Computed values

[DFT-r2SCAN] ZrBeSi [P-6m2]: rigidity modulus = 122.7 GPa, Young's modulus of elasticity = 286 GPa
[DFT-PBE] TiMnP [P-62m]: rigidity modulus = 121.6 GPa, Young's modulus of elasticity = 303 GPa
[DFT-r2SCAN] LiIrPtGa4 [P4/mmm]: rigidity modulus = 34.4 GPa, Young's modulus of elasticity = 95 GPa
[DFT-r2SCAN] Li2CeN2 [P-3m1]: rigidity modulus = 67.9 GPa, Young's modulus of elasticity = 171 GPa
[DFT-PBE] ScCuSi [Pnma]: rigidity modulus = 63 GPa, Young's modulus of elasticity = 159 GPa
[DFT-r2SCAN] Ba3WB2O9 [P1]: rigidity modulus = 23 GPa, Young's modulus of elasticity = 60 GPa
[DFT-r2SCAN] Gd2Cu2In [P4/mbm]: rigidity modulus = 35 GPa, Young's modulus of elasticity = 91 GPa
[DFT-r2SCAN] Ti5Ru7Sn3 [P3m1]: rigidity modulus = 99 GPa, Young's modulus of elasticity = 256 GPa
[DFT-r2SCAN] Pr3MnBi5 [P63/mcm]: rigidity modulus = 15 GPa, Young's modulus of elasticity = 42 GPa
[r²SCAN+rVV10] ZnBeB2O5 [P-1]: rigidity modulus = 40 GPa, Young's modulus of elasticity = 103 GPa
[DFT-r2SCAN] Mg2Ir5Pt5Zn8 [P4/mmm]: rigidity modulus = 75 GPa, Young's modulus of elasticity = 200 GPa
[DFT-r2SCAN] Ti4Ta3V [Im-3m], spin-paired calculation: rigidity modulus = 18.8 GPa, Young's modulus of elasticity = 54.2 GPa
[DFT-r2SCAN] FeNi3Be4 [P4/mmm]: rigidity modulus = 117 GPa, Young's modulus of elasticity = 289 GPa
[r²SCAN+rVV10] B3 aluminum antimonide: rigidity modulus = 32 GPa, Young's modulus of elasticity = 82 GPa [measured: shear modulus = 31.9 GPa, Young's modulus = 83 GPa (polycrystal, 298 K)]
[DFT-r2SCAN] Li4Mo3O8 [R3m]: rigidity modulus = 88 GPa, Young's modulus of elasticity = 219 GPa
[DFT-r2SCAN] EuOs2B2 [Fddd]: rigidity modulus = 61 GPa, Young's modulus of elasticity = 165 GPa
[DFT-PBE] LuZrNS [R3m]: rigidity modulus = 106 GPa, Young's modulus of elasticity = 258 GPa
[DFT-r2SCAN] YRhIn5 [P4/mmm]: rigidity modulus = 38.9 GPa, Young's modulus of elasticity = 100 GPa
[DFT-PBE] Ti6IrSb [Pm-3]: rigidity modulus = 41 GPa, Young's modulus of elasticity = 113 GPa
[DFT-PBE] elpasolite Rb2NaBiF6: rigidity modulus = 16 GPa, Young's modulus of elasticity = 40 GPa
[DFT-PBE] Mo2Ni4As3 [Amm2], no spin: rigidity modulus = 59 GPa, Young's modulus of elasticity = 159 GPa
[DFT-r2SCAN] SrRhSn [P4/nmm]: rigidity modulus = 27 GPa, Young's modulus of elasticity = 68 GPa
[r²SCAN+rVV10] Tl2PbSb2Te5 [R3m]: rigidity modulus = 19 GPa, Young's modulus of elasticity = 48 GPa
[DFT-r2SCAN] EuNiAs [P63/mmc]: rigidity modulus = 42 GPa, Young's modulus of elasticity = 107 GPa
[DFT-r2SCAN] ScMo2Sn6 [C222]: rigidity modulus = 64.6 GPa, Young's modulus of elasticity = 162 GPa
[r²SCAN+rVV10] SrLu2Se4 [Pnma]: rigidity modulus = 34 GPa, Young's modulus of elasticity = 85 GPa
[DFT-r2SCAN] Ti2Bi [I4/mmm]: rigidity modulus = 34 GPa, Young's modulus of elasticity = 89 GPa
[r²SCAN+rVV10] LiHo(CN2)2 [C2/m]: rigidity modulus = 28.1 GPa, Young's modulus of elasticity = 74.9 GPa
[DFT-PBE] Ti2Nb7V [P4mm]: rigidity modulus = 17 GPa, Young's modulus of elasticity = 50 GPa
[r²SCAN+rVV10] KBiCdO4 [P2/m], spin-paired calculation: rigidity modulus = 20.7 GPa, Young's modulus of elasticity = 55.9 GPa
[DFT-r2SCAN] Ti3SiC2 [P63/mmc]: rigidity modulus = 148 GPa, Young's modulus of elasticity = 354 GPa [measured: shear modulus = 139 GPa, Young's modulus = 343 GPa (300 K, resonant ultrasound spectroscopy)]
[DFT-r2SCAN] SrOs2As2 [I4/mmm], spin-paired calculation: rigidity modulus = 34 GPa, Young's modulus of elasticity = 92 GPa